Calculated properties

Measurements on CdGeAs2 (I-42d) at ambient pressure find a band gap of 0.57 eV. DFT-PBEsol predicts that chalcopyrite cadmium germanium arsenide in I-42d (at 2 GPa) has a computed band gap of 0.0 eV.
GW (G₀W₀@r2SCAN) gives MgCN2 in R-3m a computed band gap of 6.6 eV.
r2SCAN50 predicts that In3PAsN in Imm2 has a computed band gap of 2.1 eV.
DFT (LDA) gives HgSSeZn in R3m (-0.5% biaxial strain parallel to (0001)) a computed band gap of 0.0 eV.
r2SCAN+rVV10 gives Cu<sub>2</sub>InNiSn<sub>8</sub> in I4/mmm a computed band gap of 0.0 eV.
DD-r2SCANH gives Ag2SnGeBr6 in R3 (-4.5% uniaxial strain along [0001]) a computed band gap of 4.4 eV.
DFT-HSE06 predicts that AlB<sub>2</sub>P<sub>2</sub>Sb in P3m1 (at the lattice parameters of GaB<sub>2</sub>P<sub>2</sub>Sb) has a computed band gap of 1.1 eV.
DFT-HSE06 predicts that BiErPt in F-43m has a computed band gap of 0.0 eV.
When unstrained AuZn (CsCl type, Pm-3m) is measured, the band gap is 0 eV (a metal, no gap). DFT-PBEsol gives AuZn in Pmma (at the lattice parameters of AuAg) a computed band gap of 0.0 eV.
B3PW91 predicts that MgHg2S3 in Cc has a computed band gap of 1.9 eV.
DFT-HSE06 gives MgSe<sub>2</sub> in R-3m ((0001) plane strained biaxially by +3.6%, remaining dimensions unchanged) a computed band gap of 0.9 eV.
optB86b-vdW predicts that Si7C in Amm2 (+1.12% shear strain between [100] and [001]) has a computed band gap of 0.0 eV.
HSE06+D3 predicts that Au<sub>2</sub>In<sub>2</sub>SSe<sub>3</sub> in Pm has a computed band gap of 2.2 eV.
r2SCAN-L predicts that ordered Zr<sub>0.5</sub>Ti<sub>0.5</sub>Te<sub>2</sub> in P2/m (+1.2% biaxial strain parallel to (100)) has a computed band gap of 0.0 eV.
SCAN0 gives Al4Se4BrClI2 in P1 a computed band gap of 3.8 eV.
DFT-r2SCAN predicts that Li<sub>2</sub>O<sub>4</sub>PbRb<sub>2</sub> in C2/m has a computed band gap of 2.1 eV.